DFT results

With DFT (r2SCAN), we obtain for Gd(SO₄)Cl in P2₁/c, monoclinic a hole mass (along b) of 0.99 m_e, a hole mass (at 5° from a) of 5.9 m_e and a hole mass (at 5° from the normal to the ab plane) of 14 m_e. With DFT (r2SCAN), we obtain for orthorhombic MnCoSi in Pnma, orthorhombic a volume of 12.0 Å³/atom. As measured, MnCoSi (Pnma) has a volume of 12.27 Å³/atom (diffraction).